First-principles data

tetragonal Ag2NiMn (space group No. 123), constrained to the MnNiZn2 lattice / PBEsol / total magnetic moment per atom: 0.84 μB per atom
monoclinic Ni5Fe3Mn2 (space group No. 10) / PBE / total magnetic moment per atom: 1.81 μB per atom
trigonal silver aluminate (space group No. 156) / PBEsol / volume per atom: 12.3 Å³ per atom [experiment: AgAlO2 (P63/mmc): volume 11.09 Å³/atom (diffraction)]
low quartz (silica), -1.5% (0001) biaxial strain / non-SCC DFTB (tight binding) / energy relative to the unstrained structure: 1.360 meV atom⁻¹ / direction-averaged in-plane stress σ_ip (positive for tension): -1.215 GPa
CuAu-I-type GaAs0.5Sb0.5, uniaxial [001] strain of +3% / PBE+D3(BJ) / energy relative to the unstrained structure: 6.407 meV atom⁻¹ / uniaxial stress (tension positive): 2.062 GPa
MoNbO4, freestanding sheet / LDA / density of states within about 0.2 eV of the Fermi energy: 0.333 states/eV per atom
cubic Si4Ge3C (space group No. 215), uniaxial [111] strain of -0.5% / PBEsol / D(E_F): 0.057 states/eV per atom
Hg2PbP2 (space group P-4m2) / PBE / incompressibility: 56 GPa
rhombohedral Au3LiO2 (space group No. 166) / PBE / calculated band gap: 0.96 eV
trigonal Cd3SSeTe (space group No. 156) / PBE+D3(BJ) / calculated smallest direct gap: 0.182 eV
CoIrSi2 (space group P4/mmm) / PBEsol / density of states within about 0.2 eV of the Fermi energy: 0.703 states/eV per atom / mean Fermi speed: 3.485 10⁵ m/s
hexagonal potassium bismuthide (space group No. 194) / LDA / incompressibility: 15 GPa